First-principles data

Task: estimate the HSE12 result for C10H2I2O2S2 in P21/c (at 6 GPa).
Answer: theoretical lowest direct bandgap 0.918 eV and hole eff. mass (directional harmonic avg.) 1.050 mₑ

Task: estimate the HSEsol result for C12H12Se4 in C2/m (at 4.5 GPa).
Answer: theoretical lowest direct bandgap 2.051 eV

Task: estimate the PET-OMat-S (machine-learned potential) result for Al2CoY in Cmcm.
Answer: bulk modulus B 87 GPa

Task: estimate the SevenNet-0 (machine-learned potential) result for Pd5Co4 in I4/mmm.
Answer: bulk modulus B 155 GPa

Q: What does OFR2 give for Pt2CoSc3 in P4/mmm (-1.5% biaxial strain in the (001) plane) (remark: doubtful)?
A: The spin polarization around the Fermi energy is 1.16 % and the maximum spin magnetic moment on a single atom is 0.975 μB.

Q: What does TM give for MnY2S4 in Cmc21 (no spin)?
A: The theoretical band gap Eg is 0.00 eV.

Q: What does r²SCAN give for Al4CuCo2 in R-3m?
A: The DOS within ~0.2 eV of EF is 0.302 states/eV per atom, the Hill-averaged shear modulus GH is 92.63 GPa, the E_Hill is 230.4 GPa, the elastic modulus C11 is 293.9 GPa, the elastic modulus C12 is 102.3 GPa and the elastic modulus C13 is 72.11 GPa.

Q: What does PET-OMat-S (machine-learned potential) give for Ag2Mn in C2/m (+1.5% biaxial strain in the (010) plane, other dimensions held)?
A: The total energy per atom referenced to zero strain is 4.357 meV/atom and the average in-plane stress (σxx + σyy)/2 (tensile > 0) is 2.621 GPa.

Task: estimate the DFT-LDA result for CuPd2Hf in P4/mmm.
Answer: DOS within ~0.2 eV of EF 0.319 states/eV per atom and average electron speed at the Fermi level 6.133 10⁵ m/s

Task: estimate the HSE06+D3(BJ) result for TiTeSe2 in Pm (+3.6% uniaxial strain along [100]).
Answer: theoretical band gap Eg 0.00 eV

Task: estimate the DFT-LDA result for V3WC2N2 in P-6m2.
Answer: DOS within ~0.2 eV of EF 0.736 states/eV per atom and maximum spin magnetic moment on a single atom 0.000 μB

Task: estimate the HSE06+D3(BJ) result for C6H6Se6 in P21/c.
Answer: electron effective mass 1.93 mₑ

Q: What does GGA-PBEsol give for Ni5Pt4 in C2/m (spins ferromagnetic)?
A: The cell parameter a is 8.286 Å, the unit-cell edge length b is 3.673 Å, the c is 7.879 Å, the crystallographic density Dx is 15.70 g/cm^3, the average distance from each atom to its closest neighbor is 2.569 Å and the angle β between the conventional lattice vectors a and c is 108.7 deg.

Task: estimate the SCAN+rVV10 result for Ni2NbV3 in P4/mmm.
Answer: DOS within ~0.2 eV of EF 1.363 states/eV per atom

Q: What does r2SCAN0 give for AlGa5P4Sb2 in P3m1?
A: The atomic volume is 22.6 Å³ per atom.

Task: estimate the GGA-PBEsol result for Al2CuCo3 in P3m1 (at 4.5 GPa).
Answer: atomic volume 11.4 Å³ per atom

Task: estimate the r2SCAN+D3(BJ) result for C18H14N2S4 in P21/c (-1% biaxial strain in the (100) plane).
Answer: cell parameter a 8.481 Å, unit-cell edge length b 12.68 Å, c 7.850 Å, crystallographic density Dx 1.561 g/cm^3, average distance from each atom to its closest neighbor 1.249 Å and min. S–1NN distance 1.719 Å
Experiment gives C18H14N2S4 (P21/c) a = 8.506, b = 13.054, c = 7.966 Å (295 K, X-ray diffraction, on the paper's own axes).

Task: estimate the SCAN0 result for chalcopyrite AgGaS2 in I-42d.
Answer: theoretical lowest direct bandgap 3.148 eV
When AgGaS2 (I-42d) is measured, the band gap is 2.62 eV (298 K).

Q: What does MACE-MPA-0 (machine-learned potential) give for Pb2RuLiO6 in I4/m (remark: doubtful: it relaxed to a cell whose proportions differ from the given one's by over 8%)?
A: The atomic volume is 12.9 Å³ per atom.

Q: What does r²SCAN give for Mo4AlTa3Nb8 in Pm-3m (remark: doubtful: two programs disagree under PBEsol)?
A: The 589 nm refractive index is 3.029 and the extinction coefficient κ (λ = 589 nm) is 3.767.

Task: estimate the r2SCAN+rVV10 result for Sn2GeS6 in P-3m1.
Answer: hole eff. mass (directional harmonic avg.) 1.304 mₑ

Task: estimate the r²SCAN result for Ga5PAs4 in Imm2 (+1.5% biaxial strain in the (001) plane).
Answer: theoretical band gap Eg 0.97 eV
As measured, unstrained Ga5PAs4 (alloy, F-43m) has a band gap of 1.62 eV (300 K).

Task: estimate the PBEsol+D3(BJ) result for GaIn7Se5S3 in P3m1 (at 3 GPa).
Answer: theoretical band gap Eg 0.61 eV

Task: estimate the MACE-MPA-0 (machine-learned potential) result for BiGaCd2O6 in R3.
Answer: softest optical mode frequency at q = 0 (negative if unstable) 90.45 1/cm